First-principles data

- PtBi2 in P-3m1: DFT (r2SCAN) volume per atom 28 Å³ per atom [expt.: PtBi2 (Pa-3): volume = 25.09 Å³/atom (diffraction)]
- Li2W2O7 in P-1, +1% biaxial strain in the (001) plane: DFT-PBEsol volume per atom 12 Å³ per atom [expt.: unstrained Li2W2O7 (P-1): volume = 12.26 Å³/atom (diffraction)]
- WZ InAs, -0.5% biaxial strain in the (11-20) plane: DFT-PBEsol volume per atom 28 Å³ per atom [expt.: unstrained InAs (F-43m): volume = 27.79 Å³/atom (diffraction)]
- CuAu3 in Pm-3m: WC volume per atom 16 Å³ per atom [expt.: volume = 15.58 Å³/atom (diffraction)]
- SnZrBa2O6 in P4/mmm, P4/mmm order with 67% unlike pairs: rigid-ion Morse (force field) volume per atom 14 Å³ per atom
- B20 OsSi: PET-MAD-S 1.6+D3(BJ) (machine-learned potential) volume per atom 13 Å³ per atom [expt.: volume = 13.22 Å³/atom (diffraction)]
- R-phase FeBiO3, -1% uniaxial strain along [11-20]: MACE-MPA-0 (machine-learned potential) (remark: not the ground state) volume per atom 13 Å³ per atom [expt.: unstrained FeBiO3 (R3c): volume = 12.47 Å³/atom (295 K, diffraction)]
- L12 AlNi3, +2.4% uniaxial strain along [001]: DFT-PBEsol volume per atom 11 Å³ per atom